Computed values

ordered Hf0.5Ti0.5O2 in Pmmm, orthorhombic, uniaxially strained by -1.5% along [010] by PBE → volume per atom 11.6 Å³ per atom
ordered Cs1.5K0.5AgSb in Pm, monoclinic by PBE → computed bandgap energy 1.08 eV
MoSiC2 in R3m, rhombohedral by r2SCAN+rVV10 → electronic DOS in a window of about ±0.2 eV centered on the Fermi energy 0.362 states/eV per atom, average electron speed at the Fermi level 3.249 10⁵ m/s
PbSi5Ge6 in P3m1 by PET-MAD-S 1.6 (machine-learned potential) → ΔEf 0.11 eV/atom
rock-salt HfC in Fm-3m, +3% biaxial strain in the (110) plane, other dimensions held by AM05 → electronic DOS in a window of about ±0.2 eV centered on the Fermi energy 0.148 states/eV per atom
GaTe, sheet, +0.8% biaxial strain in its plane by LDA → computed lowest direct band-gap energy E_dir 1.821 eV
CdSnS2 in P4mm, tetragonal by rev-vdW-DF2 → cell parameter a 5.030 angstrom, c-axis length 3.856 angstrom, theoretical density 5.025 g/cm3, mean nearest-neighbour distance 2.645 angstrom, minimum first-shell distance around Cd 2.586 angstrom, maximum first-shell bond length around cadmium 2.586 angstrom
GdYbAl2O6 in P-3m1, trigonal, P = 5 GPa by PBEsol → volume per atom 11.3 Å³ per atom
Co4NiSi10 in I4/mmm, tetragonal, under biaxial strain of -3% in the (110) plane by PBEsol → volume per atom 12.3 Å³ per atom
rocksalt silicon carbide, uniaxially strained by +3.6% along [111] by PBE → minimum optical phonon frequency ω_min at the Γ point (imaginary modes negative) 307.9 cm⁻¹
CSi7 in Pmm2, orthorhombic by PBEsol → G_Hill 67.45 GPa, Hill Young's modulus EH 166.9 GPa, VRH Poisson's ratio 0.237, hardness (Vickers, empirical estimate) 10.19 GPa, isotropic aggregate VP 8.802 km/s, shear sound speed (polycrystalline) 5.166 km/s
hexagonal BaTiO3 in P63/mmc by rigid-ion Morse (force field) (remark: without LO-TO splitting) → highest-frequency Γ mode without LO–TO splitting 820 cm⁻¹; vs experiment: BaTiO3 (P4mm): highest zone-centre phonon 515 cm⁻¹ (single crystal, Raman)
cubic barium ruthenate, +1.5% [110]/[001] shear strain by PBEsol → mean nearest-neighbour distance 2.152 angstrom, minimum first-shell distance around Ru 1.990 angstrom, maximum first-shell bond length around ruthenium 1.990 angstrom
ScGa2AlO6 in R3, rhombohedral by SevenNet-l3i5+D3(BJ) (machine-learned potential) (remark: without LO-TO splitting) → highest-frequency Γ mode without LO–TO splitting 678 cm⁻¹
CuAu-ordered GaAlN2 in P-4m2, -1.5% biaxial strain in the (110) plane by GLLB-SC → computed lowest direct band-gap energy E_dir 4.355 eV
AuTlSeTe in P3m1, trigonal, P = 2 GPa by PET-OMat-S (machine-learned potential) → volume per atom 31.1 Å³ per atom